{"formula": "orthorhombic Pb₂Si₂Ge₃C", "sg": "Fmm2", "xc": "WC", "DOS at E_F [states/eV per atom]": 0.341}
{"formula": "In2AlNSb2", "sg": "I-4m2", "case": "-2% biaxial strain in the (001) plane", "xc": "DFT-PBEsol", "perpendicular strain ε_⊥ along the (001) normal [%]": 3.466}
{"formula": "tetragonal Sr₂HfMnO₆", "sg": "P4/mmm", "case": "at 20 GPa", "xc": "DFT-PBEsol", "remark": "not the ground state", "net spin moment [μB per atom]": 0.30}
{"formula": "tetragonal HfNbCN", "sg": "P4/mmm", "xc": "DFT (LDA)", "DOS near E_F (about ±0.2 eV) [states/eV per atom]": 0.343, "avg. Fermi velocity v_F [10⁵ m/s]": 8.126}
{"formula": "FeNiB2", "sg": "Pmn21", "case": "-1.2% biaxial strain in the (001) plane", "xc": "PET-MAD-S 1.6 (machine-learned potential)", "average volume per atom [Å³ per atom]": 7.6}
{"formula": "rhombohedral perovskite LaAlO₃", "xc": "DFT-PBEsol", "conduction-band effective mass [m0]": 0.79}
{"formula": "InBN2", "sg": "P-6m2", "xc": "PET-OMAD-S (machine-learned potential)", "remark": "without LO-TO splitting", "maximum zone-center phonon frequency (no LO-TO splitting) [cm⁻¹]": 827}
{"formula": "hexagonal Laves phase TiFe₂", "xc": "EAM (force field)", "average volume per atom [Å³ per atom]": 13.3, "observed": "volume = 13.00 Å³/atom (diffraction)"}
{"formula": "tetragonal Hf₂ZrTiO₈", "sg": "I4̄", "case": "-2.4% biaxial strain in the (100) plane", "xc": "r2SCAN+D3(BJ)", "hole effective mass (harmonic mean over directions) [m0]": 1.654, "E_strained − E_unstrained [meV atom⁻¹]": 16.53, "average in-plane normal stress (+ tensile, − compressive) [GPa]": -11.07}
{"formula": "trigonal Cs₂PdC₂", "sg": "P3̄m1", "xc": "DFT (LDA)", "average volume per atom [Å³ per atom]": 26.8, "observed": "volume = 29.02 Å³/atom (diffraction)"}
{"formula": "orthorhombic ordered Hf₀.₇₅Zr₀.₂₅O₂", "sg": "C222", "xc": "LAK", "remark": "doubtful", "hole effective mass (harmonic mean over directions) [m0]": 2.032}
{"formula": "tetragonal CuSe", "sg": "P4/nmm", "case": "+1.6% uniaxial strain along [110], other dimensions held", "xc": "PBE+D3(BJ)", "mean NN distance [angstrom]": 2.428, "distance from copper to the closest atom in its first coordination shell [angstrom]": 2.428, "longest Cu bond length in the first coordination shell [angstrom]": 2.665}
{"formula": "ZrSe₂", "case": "sheet, -2.4% uniaxial strain along a shortest lattice vector", "xc": "PBE0@PBE", "ionization potential [eV]": 6.07}
{"formula": "cubic AgCuCoSn", "sg": "F4̄3m", "case": "at 10 GPa", "xc": "SevenNet-0 (machine-learned potential)", "average volume per atom [Å³ per atom]": 14.4}
{"formula": "NaI", "sg": "Fm-3m", "case": "-0.5% biaxial strain in the (111) plane", "xc": "AM05", "hole effective mass (harmonic mean over directions) [m0]": 0.797, "E_strained − E_unstrained [meV atom⁻¹]": 0.277, "average in-plane normal stress (+ tensile, − compressive) [GPa]": -0.126}
{"formula": "B2 LiCl", "xc": "PBE0@PBE", "calculated electronic band gap [eV]": 6.32, "observed": "LiCl (rock salt, Fm-3m): band gap = 9.4 eV (mostly low-temperature values)"}